{"formula": "fluorite-type LaH2", "sg": "Fm-3m", "case": "+1.5% uniaxial strain along [001], other dimensions held", "xc": "DFT (PBEsol)", "density of states within about 0.2 eV of the Fermi energy [states/eV per atom]": 0.323, "mean Fermi velocity ⟨v_F⟩ [10⁵ m/s]": 5.015, "strain energy E_s [meV/atom]": 0.921, "σ (uniaxial, tension positive) [GPa]": 1.357}
{"formula": "CoGa", "sg": "Pm-3m", "case": "on the lattice of CoFe", "xc": "optB86b-vdW", "calculated band gap [eV]": 0.0}
{"formula": "ordered Na0.5Li0.5AlSe2", "sg": "C222_1", "xc": "PET-OMat-S (machine-learned potential)", "E_f [eV per atom]": -1.0}
{"formula": "Li5HfNAs2", "sg": "P4/mmm", "xc": "MACE-MPA-0 (machine-learned potential)", "isotropic shear modulus μ (Hill approximation) [GPa]": 48.70, "polycrystalline Young's modulus (Hill) [GPa]": 119.8, "elastic modulus C11 [GPa]": 147.7, "elastic modulus C12 [GPa]": 25.07, "elastic modulus C13 [GPa]": 29.66, "elastic modulus C33 [GPa]": 212.3}
{"formula": "Pt3CoGeSi3", "sg": "Pm", "xc": "r2SCAN meta-GGA", "density of states within about 0.2 eV of the Fermi energy [states/eV per atom]": 0.272}
{"formula": "Cs2AgGaCl6", "sg": "P-3m1", "case": "+2.4% uniaxial strain along [0001]", "xc": "DFT (PBE)", "average electron effective mass [m0]": 0.73}
{"formula": "Zr2CN", "sg": "P4/mmm", "case": "-1.5% biaxial strain in the (100) plane", "xc": "PBEsol+SOC", "density of states within about 0.2 eV of the Fermi energy [states/eV per atom]": 0.249, "mean Fermi velocity ⟨v_F⟩ [10⁵ m/s]": 8.081}
{"formula": "ordered Cd0.25Hg0.75S0.625Se0.375", "sg": "P3m1", "xc": "PET-OMat-S (machine-learned potential)", "isotropic shear modulus μ (Hill approximation) [GPa]": 16.00, "polycrystalline Young's modulus (Hill) [GPa]": 43.07, "elastic modulus C11 [GPa]": 68.90, "elastic modulus C12 [GPa]": 38.42, "elastic modulus C13 [GPa]": 31.11, "elastic modulus C33 [GPa]": 79.26}
{"formula": "ordered In0.875Ga0.125As0.75Sb0.25", "sg": "Pm", "xc": "PET-OMat-S (machine-learned potential)", "atomic volume [Å³ per atom]": 31}
{"formula": "TiMoS5", "sg": "Pmn21", "case": "at 4 GPa", "xc": "GFN1-xTB (tight binding)", "density of states within about 0.4 eV of the Fermi energy [states/eV per atom]": 0.731}
{"formula": "ordered CoGa0.5Al0.5", "sg": "P4/mmm", "case": "-0.8% biaxial strain in the (100) plane", "xc": "DFT (PBEsol)", "calculated band gap [eV]": 0.0}
{"formula": "cubic gallium nitride", "case": "+2.4% biaxial strain in the (110) plane", "xc": "GFN1-xTB (tight binding)", "strain energy E_s [meV/atom]": 8.920, "average in-plane stress (σ_xx + σ_yy)/2 (tensile > 0) [GPa]": 4.434}
{"formula": "ordered Hf0.25Zr0.5Ti0.25O2", "sg": "I-4", "case": "+3% biaxial strain in the (001) plane, other dimensions held", "xc": "r2SCAN meta-GGA", "average nearest-neighbor distance [Å]": 2.001, "minimum distance from O to its nearest neighbors [Å]": 1.874, "longest center-to-vertex distance in the O coordination polyhedron [Å]": 2.245}
{"formula": "K2Au2GeSe4", "sg": "Fddd", "xc": "r2SCAN meta-GGA", "remark": "without LO-TO splitting", "highest phonon wavenumber at q = 0 (without LO–TO splitting) [cm⁻¹]": 284}
{"formula": "ordered Cd0.5Zn0.5Se0.5Te0.5", "sg": "R3m", "case": "+1.2% biaxial strain in the (10-10) plane", "xc": "DFT-LDA", "cell length c [Å]": 21.30, "ρ_calc [g cm⁻³]": 5.837, "average nearest-neighbor distance [Å]": 2.557, "minimum distance from Zn to its nearest neighbors [Å]": 2.513, "longest center-to-vertex distance in the Zn coordination polyhedron [Å]": 2.604, "strain component in the direction normal to (10-10) [%]": -1.206}
{"formula": "SbGaNAs", "sg": "Pm", "xc": "r2SCAN+D3(BJ)", "remark": "doubtful: it includes the strain energy of another functional's geometry", "E_f [eV per atom]": 0.1}
{"formula": "rock-salt tin telluride", "sg": "Fm-3m", "case": "+2% biaxial strain in the (001) plane", "xc": "MACE-MPA-0 (machine-learned potential)", "strain energy E_s [meV/atom]": 8.024, "average in-plane stress (σ_xx + σ_yy)/2 (tensile > 0) [GPa]": 1.881}
{"formula": "AlBNP", "sg": "P-6m2", "case": "+1% uniaxial strain along [11-20]", "xc": "PBE+D3(BJ)", "cell parameter a [Å]": 3.157, "cell length c [Å]": 6.521, "ρ_calc [g cm⁻³]": 2.425, "average nearest-neighbor distance [Å]": 1.825, "minimum distance from B to its nearest neighbors [Å]": 1.823, "longest center-to-vertex distance in the B coordination polyhedron [Å]": 1.832}
{"formula": "ordered AlP0.25As0.5Sb0.25", "sg": "P3m1", "case": "on the lattice of Ga4PAs2Sb", "xc": "DFT-LDA", "calculated band gap [eV]": 0.6}
{"formula": "Pd2FeCo", "sg": "Pmm2", "xc": "PET-OMat-S (machine-learned potential)", "atomic volume [Å³ per atom]": 14}
{"formula": "ordered Sn0.25Ge0.75", "sg": "P-3m1", "case": "+1.5% biaxial strain in the (0001) plane", "xc": "GFN1-xTB (tight binding)", "atomic volume [Å³ per atom]": 27}
{"formula": "Fe6CoPt", "sg": "P4/mmm", "case": "+3% biaxial strain in the (001) plane", "xc": "DFT (PBEsol)", "remark": "doubtful", "strain energy E_s [meV/atom]": 12.96}
{"formula": "1T-SnSe2", "sg": "P-3m1", "case": "+0.5% uniaxial strain along [1-100]", "xc": "GW (G0W0 from PBE)", "calculated minimum vertical band gap [eV]": 1.274, "lab value": "unstrained SnSe2 (P-3m1): smallest direct gap 1.62 eV (optical measurement)"}
{"formula": "β′-ZnCu", "xc": "r2SCAN+rVV10", "density of states within about 0.2 eV of the Fermi energy [states/eV per atom]": 0.234, "mean Fermi velocity ⟨v_F⟩ [10⁵ m/s]": 13.46}
{"formula": "ZnI2O6", "sg": "P2_1", "case": "+1.5% biaxial strain in the (001) plane", "xc": "DFT (PBEsol)", "calculated minimum vertical band gap [eV]": 2.985}
{"formula": "HfTi2TaSi8", "sg": "Pm", "xc": "rVV10", "density of states within about 0.4 eV of the Fermi energy [states/eV per atom]": 0.374}
{"formula": "HfSnO4", "sg": "P-4m2", "xc": "DFT (PBE)", "calculated minimum vertical band gap [eV]": 1.894}
{"formula": "PtCu2Al2", "sg": "R3m", "xc": "SevenNet-l3i5 (machine-learned potential)", "remark": "without LO-TO splitting", "highest phonon wavenumber at q = 0 (without LO–TO splitting) [cm⁻¹]": 422}
{"formula": "Zn4S3Se", "sg": "Pm", "xc": "r2SCAN meta-GGA", "ε(0)": 9}
{"formula": "BaSrF2Cl2", "sg": "Imma", "case": "+1% uniaxial strain along [010], other dimensions held", "xc": "r2SCAN+D4", "average electron effective mass [m0]": 0.58}
{"formula": "alpha-quartz germanium dioxide", "sg": "P3_221", "xc": "r2SCAN meta-GGA", "remark": "doubtful: it includes the strain energy of another functional's geometry", "relative total energy (Pbcn phase taken as zero) [meV/atom]": 49.86}
{"formula": "SiO2 (silica)", "sg": "C2/c", "xc": "DFT (PBE)", "cell parameter a [Å]": 8.960, "b-axis lattice constant [Å]": 5.019, "cell length c [Å]": 8.950, "ρ_calc [g cm⁻³]": 2.134, "average nearest-neighbor distance [Å]": 1.620, "lattice angle β of the conventional cell [°]": 111.7, "lab value": "SiO2 (amorphous): density 2.27 g/cm³ (300 K)"}